Within r2SCAN meta-GGA, Sc2Ba3O5I2 in I4/mmm is found to have a density of 5.28 g/cm³, an energy above competing phases of 16 meV/atom and a cohesive energy of 5.69 eV/atom. Within r2SCAN meta-GGA, Ni4Si3 in Immm is found to have a net magnetic moment of 0.00 μB per atom. SnAuLi2 in F-43m was studied in r2SCAN meta-GGA, where its formation energy equals -0.55 eV per atom. GaRbF4 in Pmmn was studied in NEVPT2, where its energy of Cr³⁺'s ⁴T2 band equals 1.82 eV and its energy of Cr³⁺'s ⁴T1(F) band equals 2.97 eV. RuYSi2 in P21/m was studied in r2SCAN meta-GGA, where its density equals 5.79 g/cm³, its energy above competing phases equals -2 meV/atom, its cohesive energy equals 5.84 eV/atom and its states at Fermi level equals 0.37 per eV per atom. CuLaC in P42/mmc (compare: mixture) was studied in DFT (PBE), where its volume in PBE equals 18.21 Å³ per atom and its formation energy in PBE equals -0.041 eV per atom. Si: silicon with 1 As added and 2 Si removed, structure dc12d5 was studied in r2SCAN meta-GGA, where its energy from the start equals -1.04 eV. PbPd2La2 in P4/mbm was studied in r2SCAN meta-GGA, where its density equals 9.15 g/cm³, its energy above competing phases equals -40 meV/atom, its cohesive energy equals 4.68 eV/atom and its states at Fermi level equals 0.54 per eV per atom. Within BEEF-vdW, C15 Al2Tb (remark: 4f moments left out) is found to have a net magnetic moment of 0.00 μB per atom. In experiments on Al2Tb (Fd-3m), the saturation moment per atom is 2.87 μB. Within DFT (PBE), the Ru2ThSi2(001) surface in I4/mmm (different surface termination) is found to have a surface energy of 1.69 J/m². Within r2SCAN+rVV10, KRh2P2 in I4/mmm is found to have a volume of 19.6 Å³ per atom. Experiment gives it a volume of 19.59 Å³/atom (diffraction). Within r2SCAN meta-GGA, LiPb2F5 in C2/m is found to have a formation energy of -2.65 eV per atom.